Computed values

- MnCr2S4 in C2/m, monoclinic, +2.4% uniaxial strain along [010]: GGA-PBEsol largest spin moment on one atom 3.634 μB, energy relative to the unstrained cell 3.125 meV/atom, uniaxial stress, positive in tension 2.846 GPa [measured: unstrained MnCr2S4 (Fd-3m): ordered moment 4.7 μB (powder, for Mn, 4.2 K, neutron diffraction)]
- BiNiO3 in P-1: PBE+U largest spin moment on one atom 1.760 μB [measured: ordered moment 1.76 μB (for Ni, 5 K, neutron powder diffraction)]
- ZrVS4 in P-6m2, hexagonal, on the lattice of ZrMoS4: DFT-LDA largest spin moment on one atom 0.420 μB
- Cd2TiMnO6 in P4/mmm, tetragonal: revPBE largest spin moment on one atom 2.632 μB
- La2FeScO6 in P4/mmm, tetragonal: vdW-DF-C09 (remark: doubtful) largest spin moment on one atom 2.169 μB
- Nd2NiO4 in I4/mmm, +2% biaxial strain in the (110) plane: HSE largest spin moment on one atom 2.826 μB [measured: Nd2NiO4 (P42/ncm): ordered moment 3.2 μB (for Nd, at 1.5 K, by neutron diffraction, on a polycrystal)]
- MnSe in P6_3/mmc, hexagonal: SCAN largest spin moment on one atom 4.194 μB
- Mg2NiRhO5 in Cc, monoclinic: PBE+U largest spin moment on one atom 1.790 μB
- theophrastite (H2NiO2), at 1 GPa: rSCAN largest spin moment on one atom 1.658 μB [measured: H2NiO2 (beta, brucite type, P-3m1) at ambient pressure: ordered moment 2 μB (powder, for Ni, neutron diffraction)]
- Li2MnFeO4 in P2, monoclinic: optB88-vdW largest spin moment on one atom 3.517 μB
- Pb2BiVO6 in P4/mmm, tetragonal, at 3 GPa: HSE (remark: not the ground state) largest spin moment on one atom 0.771 μB
- Li3MnNi2O6 in C2/m, monoclinic: r²SCAN largest spin moment on one atom 2.920 μB
- K2VSi2O7 in C2/c, monoclinic: PBE+U largest spin moment on one atom 1.010 μB
- normal spinel MnGa2O4: optB86b-vdW+U largest spin moment on one atom 4.567 μB [measured: ordered moment 3.6 μB (cubic, for Mn, 4.2 K)]
- Y2Mn2O7 in Fd-3m, cubic, -1% biaxial strain in the (110) plane: GGA-PBEsol largest spin moment on one atom 2.770 μB, energy relative to the unstrained cell 2.977 meV/atom, mean in-plane stress, positive in tension -4.116 GPa
- Na4MgFe3F12 in Im-3m: PBE+U largest spin moment on one atom 3.790 μB